First-principles data

When orthorhombic ordered WGe0.5Si1.5 [No. 65] (-1% uniaxial deformation along [100]) is calculated with SevenNet-0 (machine-learned potential), the cell volume per atom is 14 A^3/atom.
When HfTa2Fe [P4/mmm] is calculated with PET-OMat-S (machine-learned potential), the enthalpy of formation is 0.0 eV/atom.
We ran PBE on monoclinic Ir2PtCuAl4 [No. 6] (+1% uniaxial deformation along [100]) and found that its DOS within ~0.2 eV of E_F is 0.454 states/eV per atom, its total energy per atom referenced to zero strain is 0.601 meV atom⁻¹ and its uniaxial tensile stress (negative in compression) is 1.357 GPa.
We ran WC on CoNi3Si8 [Cmmm] (+1% biaxial strain in the (001) plane) and found that its calculated E_g is 0.0 eV.
When hexagonal TaAl [No. 187] is calculated with r2SCAN (remark: without LO-TO splitting), the highest optical phonon frequency at Γ is 337 cm^-1.
When tetragonal PtNi3Ge4 [No. 123] is calculated with PBEsol, the unit-cell parameter a is 2.989 Å, the unit cell dimension c is 11.96 Å, the density is 10.28 g/cm^3 and the average nearest-neighbour interatomic distance is 2.565 Å.
When monoclinic SnGeSiN4 [No. 8] ((001)-plane biaxial strain: +1%) is calculated with PBE0@PBE, the calculated E_g^dir is 2.930 eV.
When tetragonal ZrO2 [No. 141] (at the lattice parameters of TiO2) is calculated with SevenNet-0 (machine-learned potential) (remark: without LO-TO splitting), the highest optical phonon frequency at Γ is 883 cm^-1. In experiments on unstrained ZrO2 (monoclinic, P21/c), the highest zone-centre phonon is 753 cm⁻¹ (powder, Raman spectroscopy).
We ran PBE0 on trigonal SnO2 [No. 152] (remark: doubtful: the k-points may have missed a band edge, or a crossing of bands) and found that its calculated E_g is 4.2 eV. When SnO2 (P42/mnm) is measured, the band gap is 3.7 eV (n-type).
We ran MACE-MPA-0 (machine-learned potential) on orthorhombic Pb3HfTi2O9 [No. 25] and found that its cell volume per atom is 14 A^3/atom.
We ran PBE on MgZnSe2 [P-4m2] and found that its unit-cell parameter a is 4.141 Å, its unit cell dimension c is 5.887 Å, its density is 4.074 g/cm^3, its average nearest-neighbour interatomic distance is 2.521 Å, its shortest Se–X distance (X in the first shell) is 2.501 Å and its longest Se–X distance (X = first-shell neighbor) is 2.580 Å.
When trigonal AuBiPF [No. 156] is calculated with optB88-vdW, the DOS within ~0.2 eV of E_F is 0.521 states/eV per atom and the average v_F is 5.229 10⁵ m/s.
We ran r²SCAN+rVV10 on hexagonal WP [No. 187] (under 10 GPa) and found that its cell volume per atom is 14 A^3/atom. In the lab, WP (Pnma) at ambient pressure shows a volume of 14.39 Å³/atom (diffraction).
We ran PBE+rVV10L on MoN [P63/mmc] (+2% biaxial strain in the (0001) plane) and found that its Fermi-level density of states is 0.419 states/eV per atom, its total energy per atom referenced to zero strain is 17.07 meV atom⁻¹ and its average of the two in-plane principal stresses (tension taken as positive) is 13.06 GPa.
When orthorhombic CrSBr [No. 59] (FM spin arrangement) is calculated with PBEsol, the net magnetization is 1.0 Bohr magnetons per atom. When CrSBr (orthorhombic layered van der Waals, Pmmn) is measured, the saturation moment per atom is 0.9167 μB (single crystal, in a saturating field, magnetization).
We ran PET-MAD-S 1.6 (machine-learned potential) on trigonal In3NAsSb [No. 156] (under biaxial strain of +1.6% in the (0001) plane, other dimensions fixed) and found that its total energy per atom referenced to zero strain is 4.972 meV atom⁻¹ and its average of the two in-plane principal stresses (tension taken as positive) is 1.887 GPa.
When tetragonal AgCuCl2 [No. 123] is calculated with GW (G₀W₀@PBE), the calculated E_g^dir is 1.952 eV.
We ran PET-OMat-S (machine-learned potential) on rhombohedral V3Mo2N5 [No. 166] (remark: without LO-TO splitting) and found that its highest optical phonon frequency at Γ is 584 cm^-1.
We ran PBEsol on monoclinic PbPdCo2O4 [No. 10] (+0.75% uniaxial deformation along [010]) and found that its total energy per atom referenced to zero strain is 0.446 meV atom⁻¹ and its uniaxial tensile stress (negative in compression) is 1.963 GPa.
When TaP [P-6m2] is calculated with PBEsol, the elastic stiffness constant C13 is 170.5 GPa, the elastic stiffness constant C33 is 447.6 GPa, the elastic stiffness constant C44 is 215.4 GPa, the Poisson's ratio from the Hill-averaged bulk and shear moduli is 0.244, the aggregate compressional wave velocity V_P is 5.893 km/s and the transverse elastic wave velocity in the polycrystal is 3.428 km/s.
We ran vdW-DF2 on trigonal WZrSe2Te2 [No. 156] and found that its DOS within ~0.2 eV of E_F is 0.419 states/eV per atom.
We ran GFN1-xTB (tight binding) on WMoS2Se2 [Cm] (+1.5% biaxial strain in the (100) plane, other dimensions held) (remark: doubtful: it relaxed to a cell whose proportions differ from the given one's by over 8%) and found that its effective mass of electrons is 0.88 mₑ.
We ran PET-OMAD-S+D3(BJ) (machine-learned potential) on trigonal ordered In0.5Ga0.5Sb [No. 156] and found that its elastic stiffness constant C44 is 18.67 GPa.
When zircon-type LuPO4 [No. 141] (under 15 GPa) is calculated with PBE+D3, the cell volume per atom is 11 A^3/atom. Measurements on LuPO4 (I41/amd) at ambient pressure find a volume of 11.44 Å³/atom (298 K, diffraction).